{"formula": "wurtzite AlSb", "case": "(11-20)-plane biaxial strain: +2.4%", "xc": "GGA-PBE", "remark": "doubtful", "average ε∞": 12.33, "isotropically averaged refractive index n(λ → ∞)": 3.511, "expt.": "unstrained AlSb (F-43m): refractive index = 3.2 (optical region); unstrained AlSb (cubic, F-43m): electronic permittivity = 9.88"}
{"formula": "AgNa7O4", "sg": "R-3m, #166", "xc": "GGA-PBEsol", "remark": "doubtful", "average ε∞": 4.014, "isotropically averaged refractive index n(λ → ∞)": 2.004}
{"formula": "HgZn3S4", "sg": "P3m1, #156", "xc": "GGA-PBE", "remark": "doubtful", "average ε∞": 6.930, "isotropically averaged refractive index n(λ → ∞)": 2.632}
{"formula": "O1-NiO2", "sg": "P-3m1", "xc": "PBE+D3(BJ)", "remark": "doubtful", "average ε∞": 13.04}
{"formula": "ZnTe", "case": "(001)-plane biaxial strain: -1%", "xc": "GGA-PBE", "remark": "doubtful", "average ε∞": 9.027, "isotropically averaged refractive index n(λ → ∞)": 3.004, "expt.": "unstrained ZnTe (cubic, F-43m): refractive index = 2.7 (at 10600 nm); unstrained ZnTe (sphalerite, F-43m): electronic permittivity = 7.28"}
{"formula": "Sr2MgWO6", "sg": "I4/m", "xc": "GGA-PBE", "average ε∞": 4.341, "isotropically averaged refractive index n(λ → ∞)": 2.083, "ne − no": 0.014}
{"formula": "MgCdZnO3", "sg": "Cm, #8", "xc": "GGA-PBEsol", "remark": "doubtful", "average ε∞": 4.988}
{"formula": "InGa3SeS3", "sg": "P3m1, #156", "case": "-3% uniaxial deformation along [0001], cell otherwise fixed", "xc": "PBE+D3(BJ)", "remark": "doubtful", "average ε∞": 7.397}
{"formula": "LiAsBr4", "sg": "C2/m, #12", "xc": "PBE+D3(BJ)", "average ε∞": 5.391, "isotropically averaged refractive index n(λ → ∞)": 2.322}
{"formula": "K4CdP2", "sg": "R-3m, #166", "case": "+3% uniaxial deformation along [0001], cell otherwise fixed", "xc": "DFT-LDA", "remark": "doubtful", "average ε∞": 5.104, "isotropically averaged refractive index n(λ → ∞)": 2.259}
{"formula": "BaSe", "sg": "Fm-3m, #225", "case": "lattice parameters set to SrSe values", "xc": "DFT-LDA", "average ε∞": 6.612, "isotropically averaged refractive index n(λ → ∞)": 2.571, "ne − no": 0.000, "expt.": "unstrained BaSe (B1, Fm-3m): refractive index = 2.268 (at 589 nm); unstrained BaSe (rock-salt, Fm-3m): electronic permittivity = 4.97"}
{"formula": "Al3PAs2", "sg": "I-4m2", "xc": "DFT-LDA", "average ε∞": 9.413}
{"formula": "KBr", "sg": "Pm-3m", "case": "at 4 GPa", "xc": "DFT-LDA", "average ε∞": 3.339, "isotropically averaged refractive index n(λ → ∞)": 1.827, "ne − no": 0.000, "expt.": "KBr (Fm-3m) at ambient pressure: electronic permittivity = 2.39 (low temperature), refractive index = 1.53 (infrared window)"}
{"formula": "CdZn3S2Se2", "sg": "R3m, #160", "case": "(11-20)-plane biaxial strain: -1.2%", "xc": "GGA-PBEsol", "remark": "doubtful", "average ε∞": 6.847, "isotropically averaged refractive index n(λ → ∞)": 2.617}
{"formula": "rock-salt BaS", "sg": "Fm-3m, #225", "xc": "GGA-PBEsol", "average ε∞": 5.004, "isotropically averaged refractive index n(λ → ∞)": 2.237, "ne − no": 0.000, "expt.": "electronic permittivity = 4.5 (rock-salt), refractive index = 2.155 (at 589 nm)"}
{"formula": "Li4PbSe2I2", "sg": "P4/mmm, #123", "case": "+3.6% uniaxial deformation along [100], cell otherwise fixed", "xc": "GGA-PBE", "remark": "doubtful", "average ε∞": 5.534, "isotropically averaged refractive index n(λ → ∞)": 2.352}